Calculated properties

- trigonal RhAuSn2 (space group #164): r2SCAN+rVV10 DOS within ~0.2 eV of EF 0.406 states/eV per atom, orientationally averaged unscreened plasma frequency 6.970 eV, unscreened plasma energy in the basal plane 7.706 eV, c-axis unscreened plasma energy 5.194 eV, directionally averaged resistivity–mean free path product 10.22 10⁻¹⁶ Ω m², product of resistivity and electron mean free path in the ab plane 8.372 10⁻¹⁶ Ω m²
- trigonal ordered Cd0.75Zn0.25Se0.5Te0.5 (space group #156): GLLB-SC electron band mass 0.09 m0
- rhombohedral RbGaIn2Cl6 (space group #146), cell parameters taken from RbScIn2Cl6: SevenNet-l3i5 (machine-learned potential) lowest zone-centre optic mode frequency (negative when imaginary) 28.38 1/cm
- orthorhombic Mg2Cd2BeSe5 (space group #44): vdW-DF3-opt2 average volume per atom 25.2 Å³ per atom
- orthorhombic Ba2Zn3 (space group #71), cell parameters taken from Ca2Zn3: DFT-PBEsol electron-phonon resistivity at 300 K 50.0 micro-ohm cm
- monoclinic Pb2Ti3O8 (space group #12): DFT-HSE06 average volume per atom 14.2 Å³ per atom
- KBrF2 (space group P63/mmc), on the lattice of RbBrF2: DFT-PBEsol (remark: without LO-TO splitting) highest optical phonon frequency at Γ 495 1/cm
- Cr4Te5Se3 (space group R3): DFT-HSE06 ΔHf -0.41 eV atom⁻¹
- hexagonal YCu2Zn3 (space group #191): SOGGA DOS within ~0.2 eV of EF 0.461 states/eV per atom
- SrNbO3 (space group I4/mcm): PBEsol+DMFT largest screened d-shell local moment in the paramagnetic phase 0.157 Bohr magnetons, largest instantaneous d-shell moment m_inst 1.493 Bohr magnetons, effective mass enhancement 1.225
- tetragonal In2Ag2SnSb (space group #99): DFT-r2SCAN average volume per atom 24.2 Å³ per atom
- orthorhombic Ag2PbS3 (space group #36): MACE-MPA-0 (machine-learned potential) average volume per atom 25.9 Å³ per atom
- rhombohedral In5NP4 (space group #160), +1.5% uniaxial deformation along [0001]: SevenNet-0 (machine-learned potential) strain energy 1.402 meV atom⁻¹, uniaxial stress (tension positive) 1.239 GPa
- Heusler MgNi2In: DFT-r2SCAN e-ph coupling constant 0.254, conduction-electron mean free path at 300 K 15.50 nm
- RbMgAgTe2 (space group I-4m2), on the lattice of CsMgAgTe2: SCAN computed direct gap Eg,dir 1.797 eV
- trigonal ZrW2SSe5 (space group #156): rVV10 DOS within ~0.2 eV of EF 0.388 states/eV per atom, Hill-averaged shear modulus GH 28.10 GPa, E_VRH 69.16 GPa, single-crystal elastic constant C11 121.3 GPa, single-crystal elastic constant C12 18.32 GPa, single-crystal elastic constant C13 20.78 GPa
- tetragonal CsMg4PAs2 (space group #123): DFT-r2SCAN lowest zone-centre optic mode frequency (negative when imaginary) 41.72 1/cm, mean high-frequency relative permittivity 6.223, long-wavelength refractive index n∞ averaged over polarisation directions 2.494
- tetragonal Sr2NiAuN (space group #123): PET-OMat-S (machine-learned potential) lowest zone-centre optic mode frequency (negative when imaginary) 26.73 1/cm
- stannite Cu2HgSiTe4 (space group #121), (110) plane strained biaxially by +3%, remaining dimensions unchanged: DFT-r2SCAN average nearest-neighbour interatomic distance 2.637 Å, distance from mercury to the closest atom in its first coordination shell 2.889 Å, d_max from Hg to its first coordination shell 2.924 Å
- tetragonal HfIr4Al3 (space group #123): DFT-HSE06 computed bandgap 0.00 eV
- Cd2HgS2Te (space group Imm2): DFT-r2SCAN computed direct gap Eg,dir 0.462 eV
- tetragonal Ti3Co2Cu (space group #123), +3% biaxial strain parallel to (001): DFT (LDA) DOS within ~0.2 eV of EF 1.166 states/eV per atom, maximum local spin moment 0.000 Bohr magnetons
- rhombohedral Sb2Se2Te (space group #160): HSE06+D3(BJ) average volume per atom 26.8 Å³ per atom; vs experimental value: volume 28.79 Å³/atom (diffraction)
- rutile SnO2 (space group #136), -2.4% biaxial strain parallel to (100): DFT-PBEsol strain energy 11.57 meV atom⁻¹, average in-plane stress (tensile positive) -6.117 GPa
- orthorhombic ordered InP0.4Sb0.6 (space group #44): HISS+SOC computed direct gap Eg,dir 0.465 eV
- triclinic ordered AlClI0.5Br1.5 (space group #1): vdW-DF3-opt1 average volume per atom 27.0 Å³ per atom
- tetragonal AuAlS2 (space group #122): mBJ (remark: doubtful) reciprocal of the direction-averaged inverse hole effective mass 1.502 m0
- hexagonal NbTaRuC (space group #187): r2SCAN+SOC DOS within ~0.2 eV of EF 0.569 states/eV per atom
- tetragonal CaNiPdSi2 (space group #119): HSE12s DOS within ~0.2 eV of EF 0.451 states/eV per atom, Hill-averaged shear modulus GH 49.24 GPa, E_VRH 129.1 GPa, single-crystal elastic constant C11 174.6 GPa, single-crystal elastic constant C12 62.49 GPa, single-crystal elastic constant C13 92.75 GPa
- tetragonal ZrGaSe (space group #129): DFT-PBEsol phonon-limited basal-plane resistivity at 300 K 20.74 micro-ohm cm, phonon-limited electrical resistivity ρc at 300 K 93.06 micro-ohm cm, e-ph coupling constant 0.474, conduction-electron mean free path at 300 K 6.060 nm
- TaVAu6 (space group Cmmm): DFT-HSE06 magnetic moment per atom 0.29 μ_B/atom
- monoclinic LaAuS3 (space group #11): DFT-PBEsol electron band mass 0.50 m0